First-principles data

compound  symmetry  system  method  result  experiment
Co2AgCu2  C2/m  +2% uniaxial strain along [001]  PBEsol  cell parameter a 8.102 Å; lattice parameter b 3.443 Å; c 5.960 Å; mass density 9.635 g/cm³; average nearest-neighbour interatomic distance 2.476 Å; shortest Co–neighbor distance in the first coordination shell 2.430 Å  -
tetragonal ordered ZrGa₁.₅Al₁.₅  I4̄m2  ε_biax = +1.6% in the (001) plane  PBEsol  cell parameter a 4.033 Å; c 16.94 Å; mass density 5.697 g/cm³; average nearest-neighbour interatomic distance 2.838 Å; shortest Al–neighbor distance in the first coordination shell 2.852 Å; maximum distance from Al to its first-shell neighbors 3.027 Å  -
orthorhombic ordered W₀.₇₅Mo₀.₂₅O₃  Pmmm  uniaxial strain ε = -0.5% along [100]  PBE  cell parameter a 3.805 Å; lattice parameter b 5.410 Å; c 10.82 Å; mass density 6.259 g/cm³; average nearest-neighbour interatomic distance 1.907 Å; shortest O–neighbor distance in the first coordination shell 1.903 Å  -
orthorhombic Cr₂OTeI₂  Pmm2  -  r2SCAN+rVV10  cell parameter a 3.503 Å; lattice parameter b 5.222 Å; c 8.400 Å; mass density 5.418 g/cm³; average nearest-neighbour interatomic distance 2.480 Å  -
trigonal Cd₂FeClBr₅  P3m1  -  rVV10  cell parameter a 3.923 Å; c 18.38 Å; mass density 4.852 g/cm³; average nearest-neighbour interatomic distance 2.738 Å; shortest Cl–neighbor distance in the first coordination shell 2.690 Å; maximum distance from Cl to its first-shell neighbors 2.690 Å  -
Na2Ti2Sb2O  I4/mmm  +2.4% biaxial strain in the (110) plane  PBE  cell parameter a 4.164 Å; c 17.26 Å; mass density 4.456 g/cm³; average nearest-neighbour interatomic distance 2.609 Å; shortest Sb–neighbor distance in the first coordination shell 2.917 Å; maximum distance from Sb to its first-shell neighbors 3.633 Å  unstrained Na2Ti2Sb2O (anti-K2NiF4 type, I4/mmm): a = 4.144, c = 16.561 Å
trigonal TiSn₃S₂Se₆  P3m1  under 3 GPa pressure  PBE+D3(BJ)  cell parameter a 3.686 Å; c 22.58 Å; mass density 5.888 g/cm³; average nearest-neighbour interatomic distance 2.618 Å; shortest Sn–neighbor distance in the first coordination shell 2.583 Å; maximum distance from Sn to its first-shell neighbors 2.682 Å  -
orthorhombic TiMoCSn  Pmm2  under 3 GPa pressure  PBEsol  cell parameter a 2.982 Å; lattice parameter b 3.022 Å; c 7.462 Å; mass density 6.779 g/cm³; average nearest-neighbour interatomic distance 2.194 Å; shortest Mo–neighbor distance in the first coordination shell 1.961 Å  -
θ-tantalum nitride  P6̄m2  -  PBE  cell parameter a 2.952 Å; c 2.900 Å; mass density 14.79 g/cm³; average nearest-neighbour interatomic distance 2.238 Å  a = 2.94, c = 2.89 Å (single crystal, single-crystal XRD); TaN (phase not stated): density 13800 kg/m³, or 13.8 g/cm³
PbRu3O8  Cmmm  -0.5% biaxial strain in the (001) plane  PBE  cell parameter a 6.523 Å; lattice parameter b 6.635 Å; c 6.423 Å; mass density 7.627 g/cm³; average nearest-neighbour interatomic distance 1.980 Å; shortest Ru–neighbor distance in the first coordination shell 1.930 Å  -
cubic TaWCo₄  F4̄3m  FM  PBE  cell parameter a 6.675 Å; mass density 13.41 g/cm³; average nearest-neighbour interatomic distance 2.492 Å  -
NbWS2Se2  P-6m2  -  PBE+D3(BJ)  cell parameter a 3.272 Å; c 12.39 Å; mass density 7.206 g/cm³; average nearest-neighbour interatomic distance 2.500 Å; shortest W–neighbor distance in the first coordination shell 2.434 Å; maximum distance from W to its first-shell neighbors 2.434 Å  -